Simulation summary

MgCr2Pt9 (Cmmm) by r2SCAN → largest site-resolved magnetic moment 3.11 μB, μ_0M_s 0.00 T, magnitude of the spin polarization at the Fermi level 0.00 %, magnetic energy difference ΔE = E_other − EFM (lowest-energy other order) -18 meV per magnetic atom
Sn3(SO4)2(SeO4)4 (P-1) by G0W0 with spin-orbit coupling → computed energy band gap 5.50 eV
monoclinic ZnP₂I (P2₁/c), phosphorus-site silicon (Si_P) by the study of a defect (r²SCAN+rVV10, against HSE06's band edges, with one trapped carrier's self-interaction removed) → E_f(defect) at EF = (EV + EC)/2 for the most favorable chemical potentials 0.90 eV
hexagonal ordered MgTe₀.₅Se₀.₅ (P6̄m2) by r²SCAN+rVV10 → B0 58 GPa
orthorhombic Li₃Ba₂AgTe₄ (Pmc2₁) by r²SCAN+rVV10 → modulus of rigidity 19 GPa, Young's modulus 47 GPa
orthorhombic LiSbO₃ (Pnna) by r2SCAN → electronic contribution to the dielectric constant from r2SCAN 3.55
hexagonal ordered GaTe₀.₅Se₀.₅ (P6₃mc) by HSE06+D3 → computed minimum direct band gap 1.13 eV, bandgap calculated with spin–orbit coupling (SOC) 0.96 eV, density 5.47 g/cm^3, ΔE vs. competing phases 33 meV/atom; vs experiment: GaTe0.5Se0.5 (alloy, monoclinic, C2/m): band gap 1.8 eV (nanostructure, photoluminescence)
hexagonal Ti₇In₂Ga₂B₈ (P6̄m2) by r2SCAN → B0 162 GPa
cubic PbCu₄Au₃O₁₂ (1 0 0) (Im3̄) by r2SCAN → surface formation energy 1.34 J/m²
rhombohedral Hf₃Bi₂N₂ (R3̄m) by r²SCAN+D4 → mean atomic volume 18.3 Å³ per atom
cubic MgCr₃N₄ (2 1 0) (Pm3̄m) by r2SCAN → surface formation energy 2.02 J/m²
cubic CrIr₃ (1 1 1) (Pm3̄m) by r2SCAN (remark: on (111), nearest to Cr and Ir) → dissociation barrier of adsorbed H₂O (r2SCAN) 0.63 eV, H₂O dissociation TS energy (r2SCAN) -0.08 eV, DFT-r2SCAN energy of side-by-side H₂O dissociation products -0.83 eV
hexagonal Ta₃In₂C₂ (0001) (P6₃/mmc) by r2SCAN → surface formation energy 0.96 J/m²
CoReN2 (P-6) by r2SCAN → computed energy band gap 0.40 eV
triclinic Fe₂Si₄O₁₁ (P1̄) by r²SCAN+U+rVV10 → ΔHf -2.60 eV per atom
monoclinic Cd₁₄SnTe₁₆ (Cm) by r²SCAN+rVV10 → mean atomic volume 34.7 Å³ per atom